Crystal & Space group & Case & Method & Remark & Result & measured \\
\hline
FeCu$_{4}$In & F-43m, No. 216 & - & DFT-PBEsol & not the ground state & E$_{f}$ 0.18 eV/atom & - \\
BaSrZn2 & P4/mmm & - & PET-MAD-S 1.6 (machine-learned potential) & without LO-TO splitting & highest optical phonon frequency at Γ 136 cm⁻¹ & - \\
Pb$_{3}$ZnSeTe$_{3}$ & Pm, No. 6 & - & r²SCAN+SOC & - & E$_{f}$ -0.40 eV/atom & - \\
AlTe & R-3m, No. 166 & +1.5% biaxial strain in the (0001) plane, other dimensions held & r²SCANh & - & theoretical bandgap energy 1.73 eV & - \\
Cs$_{2}$LiAlCl$_{6}$ & P-3m1, No. 164 & - & HSE06+BSE & - & E$_{b}$^exc of the direct-exciton ground state 1.187 eV; n$_{BSE}$(589 nm) 1.806 & - \\
PdCu$_{3}$ & P6$_{3}$/mmc, No. 194 & - & DFT-PBEsol & - & mean atomic volume 12.2 A^3/atom & PdCu3 (P4/mmm): volume = 12.50 Å³/atom (diffraction) \\
Ni$_{2}$InSn & P6$_{3}$/mmc, No. 194 & - & DFT-PBEsol & - & lowest q = 0 optical phonon frequency ν$_{opt}$ (minus sign if imaginary) 70.10 cm⁻¹; phonon-limited basal-plane resistivity at room temperature 6.322 μΩ-cm; phonon-limited resistivity along the c axis at room temperature 14.38 μΩ-cm; electron-phonon coupling parameter 0.168; mean free path of electrons at room temperature 16.89 nm & - \\
ScSeCl & F-43m & - & SevenNet-0+D3(BJ) (machine-learned potential) & - & C$_{11}$ 139.7 GPa; C$_{12}$ 25.64 GPa; C$_{44}$ -2.13 GPa & - \\
ScCoFeGe$_{2}$ & F222, No. 22 & - & DFT-r2SCAN & doubtful: a missing or small moment may come from starting with too little spin, or none & mean atomic volume 14.7 A^3/atom & - \\
ZrSnPtS4Se2 & Cm & - & r²SCAN+rVV10 & - & conduction-band effective mass 0.68 m₀ & - \\
Ba2SrCaO4 & P2/m & +1.8% shear strain between [100] and [010] & rigid-ion Morse (force field) & - & strain energy per atom 0.676 meV atom⁻¹; shear component of the stress tensor 0.678 GPa & - \\
WMo2Se2Te4 & P-6m2 & -1.5% biaxial strain in the (0001) plane & r²SCAN+rVV10 & - & mean atomic volume 24.1 A^3/atom & - \\
SrBaNBr & R-3m, No. 166 & - & DFT-r2SCAN & - & E$_{f}$ -1.52 eV/atom & - \\
PtPdAl$_{2}$ & Fm-3m, No. 225 & - & MS2 & - & density of states within about 0.2 eV of the Fermi energy 0.320 states/eV per atom; mean magnitude of the group velocity on the Fermi surface 10.02 10⁵ m/s & - \\
BaYCa$_{2}$Pt & P4/mmm, No. 123 & - & PET-OMat-S (machine-learned potential) & - & lowest q = 0 optical phonon frequency ν$_{opt}$ (minus sign if imaginary) 41.29 cm⁻¹ & - \\
BeZn$_{4}$SeTe$_{4}$ & Imm2, No. 44 & +0.5% biaxial strain in the (100) plane & DFT-PBEsol & - & static k value 10.9 & - \\
ScBiO$_{3}$ & R-3, No. 148 & - & SCAN & - & theoretical minimum direct band gap 2.636 eV & - \\
InSb & P2$_{1}$/m, No. 11 & - & DFT-HSE06 & doubtful & density of states within about 0.2 eV of the Fermi energy 0.421 states/eV per atom & - \\
In$_{3}$BN$_{2}$P$_{2}$ & P-4m2, No. 115 & - & TM & - & mean atomic volume 16.6 A^3/atom & - \\
hexagonal ZnTiO$_{3}$ & - & - & r²SCAN+rVV10 & - & E$_{f}$ -2.71 eV/atom & formation enthalpy = -309.1 kcal/mol (298 K) \\
BeHgZnS$_{3}$ & P3m1, No. 156 & - & HLE17 & - & theoretical bandgap energy 1.68 eV & - \\
La$_{2}$Ag$_{4}$ZnIn$_{3}$ & Amm2, No. 38 & +4.5% shear strain between [100] and [010] & DFT-PBEsol & doubtful & density of states within about 0.2 eV of the Fermi energy 0.654 states/eV per atom & - \\
ordered MgS$_{0.5}$Te$_{0.5}$ & I-42d, No. 122 & - & DFT-PBEsol & - & mean atomic volume 27.4 A^3/atom & - \\
NaFeS$_{3}$ & R-3, No. 148 & +2% biaxial strain in the (0001) plane, other dimensions held & PET-MAD-S 1.6 (machine-learned potential) & doubtful: it relaxed to a cell whose proportions differ from the given one's by over 8%; without LO-TO splitting & highest optical phonon frequency at Γ 382 cm⁻¹ & - \\